First-principles data

Cd$_2$Zn$_6$S$_5$Se$_3$ in P3m1 by PET-OMat-S (machine-learned potential) => V/N 22.9 Å3/atom
CoPd5Cl2, sheet by r2SCAN => density of states within about 0.2 eV of the Fermi energy 0.728 states/eV per atom, spin polarization around the Fermi energy -55.86 %, largest atomic spin magnetic moment 2.451 Bohr magnetons
GeMoS$_4$ in Imma by PET-MAD-S 1.6 (machine-learned potential) => Hill shear modulus 34.93 GPa, E$_{VRH}$ 86.06 GPa, Hill-averaged Poisson ratio 0.232, polycrystalline P-wave velocity 4.932 km s⁻¹, shear sound speed (polycrystalline) 2.914 km s⁻¹, Debye temperature from elastic constants 354.2 K
Au$_3$In$_2$Ag intermetallic in C2/m, at 2 GPa by rev-vdW-DF2 => computed energy gap 0.00 eV
MnCoNi$_2$ intermetallic in Pmm2, -1.5% biaxial strain in the (001) plane by PBEsol => longest Ni bond length in the first coordination shell 2.491 angstrom, out-of-plane strain ε$_⊥$ for the (001) orientation 1.589 %
niobium vanadium nitride Nb$_2$VN$_3$ in Immm, at 1.5 GPa by PBEsol => lattice parameter along the a axis 3.023 angstrom, b 4.302 angstrom, unit-cell parameter c 9.089 angstrom, mass per unit volume 7.832 g cm⁻³, mean nearest-neighbour (NN) spacing 2.112 angstrom, shortest bond length from V to its first coordination sphere 2.071 angstrom
HgIn5 in P-6m2 by PBEsol => E$_f$ 0.00 eV/atom
Zn2SeTe in P3m1, +2% biaxial strain in the (0001) plane by PET-OMat-S+D3(BJ) (machine-learned potential) => lowest optical-branch frequency at the BZ center (negative for an imaginary mode) 39.54 1/cm
high quartz (SiO$_2$) by SevenNet-l3i5 (machine-learned potential) => structural energy difference relative to the I$\bar{4}$m2 form -17.84 meV per atom
GeSSe in P1 by HSE03 (remark: doubtful: it includes the strain energy of another functional's geometry) => energy difference ΔE with respect to the I212121 ordered configuration 0.097 meV per atom
ordered CdS$_{0.2}$Se$_{0.8}$ in R3m by MACE-MPA-0 (machine-learned potential) => lowest optical-branch frequency at the BZ center (negative for an imaginary mode) 23.25 1/cm
yttrium titanium oxide Y$_3$TiO$_6$ in P$\bar{6}$2m, +2% biaxial strain in the (0001) plane by WC => density of states within about 0.2 eV of the Fermi energy 0.425 states/eV per atom, spin polarization around the Fermi energy 69.56 %, largest atomic spin magnetic moment 0.475 Bohr magnetons
Pt$_2$AuAg intermetallic in P2/m, +0.75% biaxial strain in the (001) plane by PET-OMat-S (machine-learned potential) => V/N 16.6 Å3/atom
Li$_3$AsO$_4$ in Pmn2$_1$, +1.2% uniaxial strain along [001] by HSE06@PBE => computed direct band gap 6.246 eV
SbNbC$_2$ in P6$_3$mc by r2SCAN => E$_f$ 0.58 eV/atom
iron nickel oxide FeNiO$_2$ in C2/m, +0.5% uniaxial strain along [010] by RPBE (remark: doubtful: the average over energy may be far from the value at the Fermi level itself, and can even change the other way) => density of states within about 0.4 eV of the Fermi energy 0.761 states/eV per atom
Li$_2$TiTeO$_6$ in R3 by revTPSS => V/N 10.0 Å3/atom
cadmium oxide CdO in F$\bar{4}$3m by LAK (remark: doubtful: the differences between the cells may be largely numerical noise or rounding; without LO-TO splitting) => highest optical phonon frequency at Γ 352 1/cm [expt.: CdO (rocksalt, Fm-3m): highest zone-centre phonon 262 cm⁻¹ (infrared measurements)]
alpha-Ta2C in P-3m1 by PW91 => E$_f$ -0.64 eV/atom [expt.: formation enthalpy -51 kcal/mol, or -0.737 eV/atom (298 K)]
lithium platinum hydride Li$_2$PtH$_4$ in I4/mmm by PBE => directional harmonic mean hole mass ⟨1/m$_h$*⟩⁻¹ 1.167 m_0
Mn$_{2}$K$_{2}$RbF$_{7}$ in I4/mmm, No. 139, (001) biaxial strain, ε$_{∥}$ = +1.5%, ε$_{⊥}$ = 0 by r2SCAN (remark: not the ground state; without LO-TO splitting) => highest optical phonon frequency at Γ 407 1/cm
MnMoS3 in P21/m by PBEsol (remark: not the ground state) => V/N 16.8 Å3/atom
CdCl2-type NiCl$_2$ by PBEsol => magnetic moment 0.67 μB/atom
zirconium niobium tungsten carbide Zr$_2$NbWC$_4$ in C2/m, +1.2% uniaxial strain along [100] by PBE => computed energy gap 0.00 eV